YCu6Ga6 (space group C2/m), neutral Cu-site vacancy (site 2 of 2), periodic cell with 26 atoms by HSE06 hybrid DFT → DOS within ~0.4 eV of E_F 0.227 states/eV per atom
Ni7Cu2 (space group P-62m), neutral Ni-site vacancy (12-fold site), Cu-rich environment, 27 atoms per supercell by DFT (PBEsol) → defect formation energy 1.4 eV
TaCo5(100) surface (space group Cmmm), thickness t = 7.1 Å by r2SCAN+rVV10 → magnetic moment 1.2 μ_B/atom
HfCuGe2 (space group P4/nmm), Ti incorporated on the Hf sublattice, sublattice concentration 1/8 by DFT (PBEsol) → substitution energy 0.3 eV
In3AsSb2(100) surface (space group Cmc21), thickness t = 8.7 Å by r2SCAN meta-GGA → E_surf 0.4 J m⁻²
NbV5CoRh (space group Pmm2) by r2SCAN meta-GGA → incompressibility 223 GPa
Mg2GaGe(010) surface (space group P21/m), thickness t = 4.0 Å by HSE06 hybrid DFT → conduction band minimum below the vacuum level 3.8 eV
Ti3CuAl8 (space group Imm2), neutral Al vacancy (site 7 of 8), 24-atom cell, from the pure elements by PET-OMat-S (machine-learned potential) → defect formation energy 1.8 eV
Ti3O4 (space group I4/mmm), F incorporated on the O sublattice (4-fold site), sublattice concentration 1/20 by DFT-LDA (remark: doubtful: it includes the strain energy of another functional's geometry) → substitution energy 1.1 eV
Co2AgAl(11-20) surface (space group P3m1), thickness t = 6.7 Å by HSE06 hybrid DFT → magnetic moment 1.0 μ_B/atom
Co3TlInO8 (space group Cm) by HSE06 hybrid DFT (remark: doubtful) → calculated band-gap energy 1.1 eV
manganese(II) nitride (space group I4/mmm) by AM05 → DOS within ~0.4 eV of E_F 0.651 states/eV per atom, largest single-site spin moment (m_max) 2.559 μB; vs measured: ordered moment 3.4 μB (for Mn, 11 K, neutron powder diffraction)